Computed values

PBEsol run on (100) tetragonal Sr2CoPtO6 surface [I4/m], 10.5 Å slab finished: specific surface energy = 1.0 J/m^2
PBEsol run on (10-10) rhombohedral LiInSe2 surface [R-3m], 6.7 Å slab finished: average nearest-neighbor distance ⟨d_NN⟩ = 2.551 Å, film thickness t from the outermost nuclear positions = 10.22 Å, minimum atomic pair distance r_min = 2.474 Å
PBEsol run on ZrTaW2C4 [P21/m], (001) surface, 9.0 Å film finished: specific surface energy = 1.6 J/m^2
AM05 run on KTl [Cmce], neutral K vacancy (next to 4 K and 6 Tl), 24-atom cell, Tl-rich (remark: doubtful: it includes the strain energy of another functional's geometry) finished: energy of formation = 0.7 eV
r²SCAN+D4 run on rhombohedral Bi2S2Se [R-3m] finished: computed E_g (direct) = 1.118 eV
PBEsol+D3 run on Cu4SnPb7 [P-43m] (remark: doubtful: it includes the strain energy of another functional's geometry) finished: alloy formation enthalpy from the Fm-3m parent compounds CuSn2 and CuPb2 = 3.761 meV/atom
r²SCAN run on (001) monoclinic IrPtGe2 surface [P21/m], 6.2 Å slab finished: work function Φ = 4.6 eV
HSE06 run on orthorhombic Nb2Sn3Pb [Fdd2] finished: volume = 23 A^3/atom
MACE-MPA-0 (machine-learned potential) run on tetragonal Hf4Ir3Cu [I4/mmm] finished: Hill shear modulus = 41.14 GPa, isotropic Young's modulus in the Voigt–Reuss–Hill (VRH) scheme = 113.7 GPa, C11 = 236.7 GPa, C12 = 99.89 GPa, C13 = 147.0 GPa, C33 = 184.4 GPa
HSEsol run on rhombohedral W4Cr9 [R-3m] finished: volume = 12 A^3/atom
optPBE-vdW run on YScCuS2Te2O14 [P1] (remark: doubtful: it includes the strain energy of another functional's geometry) finished: alloy formation enthalpy from the P-1 parent compounds Y2CuS2Te2O14 and Sc2CuS2Te2O14 = 18.20 meV/atom
r²SCAN run on MgPtPdGe [F-43m] finished: a = 6.251 Å
LDA run on (110) tetragonal InSn3Se4 surface [P4/mmm], 5.9 Å slab finished: N(E) within ~0.2 eV of E_F = 0.168 states/eV per atom
HISS run on tetragonal VWCr2 [P4/mmm] finished: N(E) within ~0.4 eV of E_F = 0.482 states/eV per atom
BEEF-vdW run on (110) tetragonal Ir3CuAl4 surface [P4/mmm], 10.5 Å slab (remark: doubtful) finished: N(E) within ~0.2 eV of E_F = 0.378 states/eV per atom
rMS-RPBEl run on Sr4In3AuN4 [I4mm] finished: computed band gap = 0.0 eV
LDA run on (001) rock-salt YS surface, 13.6 Å slab finished: specific surface energy = 0.8 J/m^2
PBEsol run on orthorhombic BaSe3 [Cmcm] finished: incompressibility = 21 GPa
optPBE-vdW run on monoclinic Co2Cu5 [C2/m] finished: N(E) within ~0.2 eV of E_F = 0.651 states/eV per atom, electron spin polarization in an energy window around E_F = -49.17 %, largest atomic spin magnetic moment = 1.474 Bohr magnetons
HSE06 run on (10-10) trigonal Mn3Rh2Pt surface [P-3m1], 11.1 Å slab finished: computed band gap = 0.0 eV
HSE06 run on alpha-Bi2Te3, Se_Bi, 7.14% Se substitution finished: computed largest eigenvalue gap in the neighborhood of the Fermi level = 0.983 eV, computed energy of the lowest unoccupied state relative to the highest occupied state = 0.000 eV; vs observed: undoped Bi2Te3 (rhombohedral tetradymite, R-3m): band gap = 0.15 eV (spectroscopy)
BLYP run on hexagonal BaIr [P63/mmc], neutral V_Ir (site 2 of 2), 32-atom supercell finished: N(E) within ~0.4 eV of E_F = 1.071 states/eV per atom
HSEsol+SOC run on HfW3C4 [C2/m], (010) surface, 6.2 Å film finished: work function Φ = 4.2 eV
HSE06 run on (100) orthorhombic ZnSe surface [Pmmn], 8.0 Å slab finished: E_vac − E_CBM = 3.6 eV; vs observed: ZnSe (F-43m): electron affinity = 4.09 eV (approximate value)
HSEsol run on cubic Ba2CaRuO6 [Fm-3m] (remark: not the ground state) finished: N(E) within ~0.4 eV of E_F = 0.297 states/eV per atom, electron spin polarization in an energy window around E_F = 99.93 %, largest atomic spin magnetic moment = 1.244 Bohr magnetons
PET-OMat-S (machine-learned potential) run on FePt2Ni [P4/mmm], W substituting for Ni, 1 in 8 finished: ΔE_sub = 0.1 eV
HSE06 run on triclinic CdZnSeTe [P1], neutral V_Zn (site 1 of 4), 32-atom host supercell, chemical potentials taken from the elemental phases (remark: doubtful: it includes the strain energy of another functional's geometry) finished: energy of formation = 3.2 eV
optB88-vdW run on monoclinic V5S8 [C2/m], Ni_V (site 1 of 3), 1 in every 10 substituted finished: N(E) within ~0.4 eV of E_F = 0.716 states/eV per atom, electron spin polarization in an energy window around E_F = 13.45 %, total magnetization of the cell = 4.706 Bohr magnetons, largest atomic spin magnetic moment = 1.403 Bohr magnetons
PBEsol run on rhombohedral Pd2CuIn4 [R-3m], neutral Cu_Pd, 28-atom host supercell, chemical potentials taken from the elemental phases finished: energy of formation = 1.0 eV
HSE06 run on NaCl-type NpP, Se_P, 6.25% Se substitution finished: total magnetization of the cell = 61.36 Bohr magnetons, largest atomic spin magnetic moment = 3.489 Bohr magnetons
PBEsol run on FePt3 [P4/mmm], Cr substituting for Fe, 1 in 8 finished: N(E) within ~0.4 eV of E_F = 0.983 states/eV per atom, electron spin polarization in an energy window around E_F = -10.83 %, total magnetization of the cell = 2.122 Bohr magnetons, largest atomic spin magnetic moment = 3.300 Bohr magnetons
r²SCAN+D3(BJ)-ATM run on Hf3ZrS5Se3 [P3m1], neutral S vacancy (site 5 of 5), 36-atom cell (remark: doubtful: the moment doesn't fit the electron count, so bands are partly filled on this k-mesh) finished: computed energy of the lowest unoccupied state relative to the highest occupied state = 0.000 eV